Calculated properties

* B1 magnesium selenide: AFQMC average volume per atom 20.2 Å3/atom
* LiAuH2 [R-3m], -1% uniaxial strain along [11-20]: HSE06 average volume per atom 10.8 Å3/atom
* lanthanum disulfide [C2/m]: HSE12 average volume per atom 25.9 Å3/atom; vs experiment: LaS2 (Pnma): volume 22.93 Å³/atom (diffraction)
* CuTlSe2 [P-4m2]: GGA-PBEsol average volume per atom 25.2 Å3/atom; vs experiment: CuTlSe2 (I-42d): volume 24.81 Å³/atom (diffraction)
* InGa₆P₇ [I4̄m2]: PET-MAD-S 1.6 (machine-learned potential) average volume per atom 21.0 Å3/atom
* ordered Hf₁.₅Zr₀.₅S [P3̄m1]: HSE06 average volume per atom 19.5 Å3/atom
* Y₂S₂Se [Immm]: HSE06 average volume per atom 27.6 Å3/atom
* Sr₄PBiO [I4mm]: PET-MAD-S 1.6 (machine-learned potential) average volume per atom 29.4 Å3/atom
* TiAgZnIn [P4mm]: HSE06 average volume per atom 17.6 Å3/atom
* ZnPbP₂ [I4̄2d]: LDA average volume per atom 22.6 Å3/atom
* Mg₄ZnSn [P4/mmm]: rMS-RPBEl average volume per atom 24.8 Å3/atom
* zircon-type lutetium orthovanadate, uniaxial [110] strain of -1%: GGA-PBEsol average volume per atom 12.6 Å3/atom; vs experiment: unstrained LuVO4 (I41/amd): volume 12.80 Å³/atom (298 K, diffraction)
* MgCo2P2 [I4/mmm]: r2SCAN+rVV10 average volume per atom 12.4 Å3/atom
* Ti₄IrAg [P4/mmm]: vdW-DF2 average volume per atom 17.4 Å3/atom
* Zr₄C₂SbS [P6̄m2]: r2SCAN-L average volume per atom 16.8 Å3/atom
* NbOsAs [F4̄3m]: GGA-PBEsol average volume per atom 17.6 Å3/atom